DFT results

| Crystal | Space group | Case | Functional | Remark | Result | expt. |
|---|---|---|---|---|---|---|
| InGaN2 | P3m1 | - | PBE+D3(BJ) | without LO-TO splitting | maximum zone-center phonon frequency (no LO-TO splitting) 638 cm⁻¹ | - |
| Hf1 Si4 Ti1 Zr2 | Pm, no. 6 | uniaxial strain ε = -2% along [001] | DFT (PBE) | - | largest Hf–ligand distance in the first coordination shell 2.878 Å; mean ε_trans 0.471 % | - |
| C1 Hf1 N1 V1 | P4/mmm, no. 123 | - | RPBE | - | average DOS within approximately ±0.2 eV of the Fermi level 0.667 states/eV per atom | - |
| In3 N1 Sb2 | P3m1, no. 156 | - | r2SCAN meta-GGA | - | ρ_calc 5.926 g cm⁻³; nearest-neighbor distance averaged over all atoms 2.507 Å; length of lattice vector a 4.255 Å; unit cell dimension c 10.76 Å; ⟨dNN⟩ (Sb site, 4-fold coordination) 2.773 Å | - |
| PrMnGa3 | P4/mmm | - | DFT (PBE) | - | volume 19.4 A^3/atom | - |
| Bi1 In2 Pt8 | P4/mmm, no. 123 | - | PET-OMAD-S (machine-learned potential) | - | elastic tensor component C44 52.64 GPa; Poisson's ratio (Hill) 0.373; polycrystalline longitudinal sound velocity 3.730 km s⁻¹; transverse sound velocity vt of the polycrystalline aggregate 1.678 km s⁻¹; θD^el 218.5 K | - |
| Hg1 Se1 Te1 Zn1 | R3m, no. 160 | - | r2SCAN meta-GGA | - | volume 29.0 A^3/atom | - |
| Rh1 Ta2 | I4/mcm, no. 140 | - | PET-OMAD-S (machine-learned potential) | without LO-TO splitting | maximum zone-center phonon frequency (no LO-TO splitting) 308 cm⁻¹ | - |
| nickel monosilicide | P6_3/mmc, no. 194 | - | RPBE | doubtful: it includes the strain energy of another functional's geometry | E_f -0.34 eV/atom | NiSi (Pnma): formation enthalpy -85.9 kJ/mol |
| C14 Laves phase TiFe2 | - | -2% (11-20) biaxial strain | DFT (PBEsol) | - | strain perpendicular to the (11-20) plane 1.996 % | - |
| Se1 Te1 Zn2 | R3m, no. 160 | uniaxial strain ε = +2% along [0001] | r2SCAN meta-GGA | - | calculated minimum direct band gap 0.965 eV | unstrained ZnSe0.5Te0.5 (alloy, F-43m): band gap 2.3 eV |
| copper aluminum telluride | I-42d, no. 122 | - | DFT (PBEsol) | - | K0 58 GPa | - |
| Cd1 Mn1 S2 | Cm, no. 8 | - | DFT (PBEsol) | - | length of lattice vector a 6.824 Å; unit-cell parameter b 4.009 Å; unit cell dimension c 6.534 Å; ρ_calc 4.301 g cm⁻³; nearest-neighbor distance averaged over all atoms 2.392 Å; interaxial angle β in the conventional cell 90.73 degrees | - |
| boron nitride | F-43m, no. 216 | - | B3LYP | - | calculated bandgap 6.57 eV | band gap 6.0 eV (cubic) |
| Al6 C10 Hf3 Zr3 | P3m1, no. 156 | - | r2SCAN meta-GGA | - | average DOS within approximately ±0.4 eV of the Fermi level 0.082 states/eV per atom | - |
| Ag1 Ni5 Sn2 | Pm, no. 6 | - | DFT-LDA | - | volume 12.9 A^3/atom | - |
| Cd1 Se1 Te1 Zn1 | P3m1, no. 156 | uniaxial strain ε = +2.4% along [11-20] | PET-OMAD-S (machine-learned potential) | - | volume 28.3 A^3/atom | - |
| B2 Mg1 O6 Zr1 | R-3, no. 148 | under biaxial strain of -2.25% in the (0001) plane, other dimensions fixed | DFT (PBEsol) | - | strain-induced change in total energy 14.34 meV atom⁻¹; average in-plane stress (tensile positive) -10.31 GPa | - |
| B2 Co1 Ni2 Pt1 | Fmm2, no. 42 | - | DFT (PBEsol) | - | calculated bandgap 0.00 eV | - |
| rocksalt hafnium mononitride | - | - | DFT (PBE) | doubtful | elastic tensor component C11 593.0 GPa | C11 679 GPa (295 K, neutron scattering) |
| Al2 C4 Ta3 Ti3 | P-3m1, no. 164 | under biaxial strain of +1.6% in the (11-20) plane, other dimensions fixed | DFT (PBEsol) | - | average DOS within approximately ±0.4 eV of the Fermi level 0.305 states/eV per atom | - |
| Ga1 N2 Sc1 | P4/mmm, no. 123 | - | PET-MAD-S 1.6 (machine-learned potential) | - | E_f -1.14 eV/atom | - |
| As1 Cl1 Mg2 | P3m1, no. 156 | - | MACE-MPA-0+D3(BJ) (machine-learned potential) | - | lowest zone-center optical phonon frequency (negative if imaginary) 82.61 cm⁻¹ | - |
| O10 Ta3 V1 | Amm2, no. 38 | - | PBE+U | doubtful | electron band mass 1.33 mₑ | - |
| Fe14CoNi | Cmmm | -1% biaxial strain in the (001) plane | EAM (force field) | - | volume 11.5 A^3/atom | - |
| Ni2 O4 Zn1 | Imma, no. 74 | - | DFT (PBE) | - | volume 10.2 A^3/atom | - |
| Bi1 Li2 Nb1 O6 | R3, no. 146 | +3.6% (0001) biaxial strain | DFT (PBE) | - | strain perpendicular to the (0001) plane -0.776 % | - |
| As1 In2 Sb1 | Pmc2_1, no. 26 | - | PET-OMat-S (machine-learned potential) | - | energy relative to the ordered P3m1 structure -10.68 meV atom⁻¹ | - |
| S2 Se6 V1 W3 | Pm, no. 6 | - | GFN1-xTB (tight binding) | - | volume 17.6 A^3/atom | - |
| Hg4 S5 Zn1 | R3m, no. 160 | -0.8% (10-10) biaxial strain | PBE0+D3(BJ)-ATM | - | calculated minimum direct band gap 1.255 eV | - |
| As1 B1 In2 Sb2 | P3m1, no. 156 | - | DFT (PBE) | - | volume 28.0 A^3/atom | - |
| Cl4 Mg1 Ni1 | - | 2D slab | DFT (PBEsol) | - | net magnetic moment μ 0.33 μB per atom | - |